Calculated properties

With PET-OMat-S (machine-learned potential), we obtain for Ga2NP (P3m1) an average volume per atom of 16.1 Å³ per atom.
With PET-OMat-S (machine-learned potential), we obtain for CrFeO3 (R32) (remark: without LO-TO splitting) a highest-frequency Γ mode without LO–TO splitting of 638 cm^-1.
With HSE06@PBE, we obtain for monoclinic yttrium indium nitride (YInN2) (P2_1/m, monoclinic) (biaxial ε_∥ = +1.5%, (010) plane) a computed lowest direct band-gap energy E_dir of 1.445 eV.
Calculations on Mn3AlC (Pm-3m) (no spin) with DFT-PBEsol (remark: doubtful: it includes the strain energy of another functional's geometry) yield an energy referenced to the solution from a ferromagnetic initial guess of 119.6 meV per Mn atom.
Calculations on tetragonal strontium scandium niobium oxide (Sr2ScNbO6) (P4/mmm, tetragonal) with PW91 yield a computed lowest direct band-gap energy E_dir of 0.843 eV.
Measurements on unstrained BPO4 (I-4) find a size of the birefringence of 0.0056 (at 589 nm). Measurements on unstrained BPO4 (high-cristobalite type, I-4) find a refractive index of 1.597 (at 589 nm, mean index). Measurements on unstrained BPO4 (tetragonal I-4) find an electronic permittivity of 2.7 (single crystal, in the basal plane, 300 K, FTIR reflectivity). Calculations on cristobalite-type boron orthophosphate (biaxial ε_∥ = -2%, (001) plane) with DFT-PBE yield a lowest zone-center optical phonon frequency (negative if imaginary) of 228.4 cm^-1, a relative permittivity ε_r (electronic contribution, averaged over directions) of 2.628, a zero-frequency electronic refractive index (directional average) of 1.621 and a birefringence Δn (n_e − n_o) of 0.016.
Calculations on rhombohedral lithium titanium oxide (LiTi8O13) (R-3, rhombohedral) (under 4 GPa) with GFN1-xTB (tight binding) yield a density of states within about 0.4 eV of the Fermi energy of 0.955 states/eV per atom.
With DFT-PBE, we obtain for rhombohedral silver lithium tantalum oxide (AgLiTa2O6) (R3, rhombohedral) (with the lattice vectors of NaLiTa2O6) (remark: without LO-TO splitting) a highest-frequency Γ mode without LO–TO splitting of 892 cm^-1.
Calculations on monoclinic Mo2Ta2CN3 (C2/m, monoclinic) with MACE-MPA-0 (machine-learned potential) (remark: doubtful: it relaxed to a cell whose proportions differ from the given one's by over 8%) yield a formation enthalpy of -0.54 eV per atom.
Calculations on orthorhombic ordered Mg0.75Zn0.25O (Cmmm, orthorhombic) with LAK yield a computed lowest direct band-gap energy E_dir of 4.458 eV.
Calculations on LiBiO3 (R-3c) with MACE-MPA-0 (machine-learned potential) yield an arithmetic mean of the Voigt and Reuss shear moduli of 50.53 GPa, a Hill-averaged Young's modulus of 130.6 GPa, a c11 of 180.1 GPa, a c12 of 76.59 GPa, a c13 of 70.44 GPa and a c33 of 153.0 GPa.
With DFT (LDA), we obtain for hexagonal MoNbS2Se2 (P-6m2, hexagonal) a density of states within about 0.2 eV of the Fermi energy of 0.480 states/eV per atom.